Formula & Symmetry & Case & Method & Remark & Result & observed \\
\hline
orthorhombic Nb3O8W & No. 65 & at 6 gigapascals & rSCAN & - & electronic density of states near the Fermi level (within about 0.4 eV) 0.406 states/eV per atom & - \\
tetragonal BBa2Cl17Zr6 & No. 87 & biaxially strained by +1.2% in the (110) plane & PET-MAD-S 1.6 (machine-learned potential) & - & elastic strain energy 1.061 meV atom⁻¹; average in-plane stress (σ_xx + σ_yy)/2 (tensile > 0) 0.562 GPa & - \\
orthorhombic Co3Pd & No. 47 & - & DFT-PBEsol & - & net magnetization 1.4 Bohr magnetons per atom & - \\
monoclinic Hg6O7Si2 & No. 12 & uniaxial strain ε = -1% along [010] & DFT-PBEsol & - & longest center-to-vertex distance in the Si coordination polyhedron 1.653 Å & - \\
tetragonal Ca5Ge3H & No. 140 & sheared by +2.25% between the [100] and [001] axes & PBE+D3(BJ) & - & calculated bandgap energy 0.0 eV & - \\
HgGa2S4 & I-4 & on the lattice of HgGa2Se4 & PET-OMat-S (machine-learned potential) & - & bulk modulus B_0 22 GPa & HgGa2S4 (defect chalcopyrite, I-4): bulk modulus 48.1 GPa (powder, high-pressure experiment) \\
orthorhombic PSbZn3 & No. 25 & - & PET-MAD-S 1.6 (machine-learned potential) & - & ΔH_f -0.1 eV/atom & - \\
rhombohedral AgZn & No. 166 & - & DFT-PBEsol & - & atomic volume 15 Å³/atom & AgZn (Pm-3m): volume 15.72 Å³/atom (diffraction) \\
hexagonal As2Br2SbV & No. 187 & - & LAK & - & net magnetization 0.1 Bohr magnetons per atom & - \\
tetragonal CaO6Sn2Sr & No. 123 & - & DFT-r2SCAN & - & atomic volume 13 Å³/atom & - \\
rhombohedral AlB4N5 & No. 160 & - & DFT-PBEsol & - & cell parameter a 2.665 Å; unit-cell parameter c 32.89 Å; volumetric mass density 3.453 g/cm3; ⟨d_NN⟩ 1.569 Å; shortest N–neighbor distance in the first coordination shell 1.525 Å; longest center-to-vertex distance in the N coordination polyhedron 1.627 Å & - \\
hexagonal Au2Ba & No. 191 & - & r2SCAN+D3(BJ) & - & atomic volume 28 Å³/atom & volume 27.44 Å³/atom (diffraction) \\
tetragonal CuGeInSe4 & No. 82 & biaxially strained by +2% in the (001) plane & DFT-HSE06 & - & calculated minimum vertical band gap 1.806 eV & - \\
SiSn & Imm2 & +2% uniaxial strain along [100] & GFN1-xTB (tight binding) & - & elastic strain energy 2.471 meV atom⁻¹; axial stress under uniaxial loading (tensile positive) 1.424 GPa & - \\
anti-CdCl2-type Cs2O & No. 166 & - & r2SCAN+D3(BJ) & without LO-TO splitting & highest phonon wavenumber at q = 0 (without LO–TO splitting) 282 1/cm & - \\
VNbO4 & Cmmm & +0.5% biaxial strain in the (100) plane & DFT-PBE & - & electronic density of states near the Fermi level (within about 0.2 eV) 0.570 states/eV per atom; spin polarisation near the Fermi level 85.83 %; highest spin moment of any atom 1.620 μ_B; elastic strain energy 0.668 meV atom⁻¹; average in-plane stress (σ_xx + σ_yy)/2 (tensile > 0) 2.236 GPa & - \\
α-Sn & Fd-3m & - & GFN1-xTB (tight binding) & - & G_H 17.92 GPa; E_VRH 48.81 GPa; stiffness matrix element C11 74.50 GPa; stiffness matrix element C12 50.93 GPa; stiffness matrix element C44 23.74 GPa; Hill-averaged Poisson ratio 0.362 & C11 69 GPa (gray tin, 300 K), C12 29 GPa (diamond), C44 36.2 GPa (gray tin, 300 K); Sn (I41/amd): shear modulus 17.2 GPa, Poisson's ratio 0.36; Sn (body-centred tetragonal, I41/amd): Young's modulus 55 GPa \\
hexagonal B2NP & No. 187 & at 2 gigapascals & PBE+D3 & - & calculated minimum vertical band gap 0.392 eV & - \\
Pb4Se3S & Pm-3m & - & DFT-r2SCAN & without LO-TO splitting & highest phonon wavenumber at q = 0 (without LO–TO splitting) 89 1/cm & - \\
orthorhombic HfO4Si & No. 65 & uniaxial strain ε = +1.5% along [001] & HSE06@PBE & - & calculated bandgap energy 3.8 eV & unstrained HfO4Si (amorphous): band gap 6.0 eV \\
rhombohedral CdSe2Zn & No. 160 & - & HSE06@PBE & - & calculated bandgap energy 1.6 eV & CdSe2Zn (alloy, F-43m): band gap 2.1 eV (experimental value quoted from Adachi's 2009 compilation) \\
B1 InN & - & - & DFT-PBE & - & bulk modulus B_0 161 GPa & bulk modulus 170 GPa (rocksalt) \\
monoclinic Br3CsSr & No. 8 & - & DFT (LDA) & - & effective mass of electrons 0.33 m0 & - \\
orthorhombic O5Ta2 & No. 65 & - & SevenNet-0 (machine-learned potential) & - & ΔE (vs. Pmmn phase) 0.030 meV atom⁻¹ & - \\